r²SCAN+rVV10, corrected for spin-orbit coupling gives orthorhombic Th₂Se₅ (Pbcn, orthorhombic) a calculated smallest direct gap of 0.99 eV.
HISS gives Cu2ZnSnSe4 (I-42m) (on the r2SCAN structure) a calculated smallest direct gap of 1.01 eV. In the lab, Cu2ZnSnSe4 (I-4) shows a band gap of 1.0 eV.
DD-RSH-CAM with spin-orbit coupling gives Sr2PbO4-type cadmium stannate (structure relaxed at the r²SCAN level) a calculated smallest direct gap of 3.02 eV.
LAK predicts that corundum-type vanadium sesquioxide (R3̄c, rhombohedral) has a calculated smallest direct gap of 0.54 eV. Experimentally, V2O3 (C2/c) has a band gap of 0.6 eV (at an unstated temperature).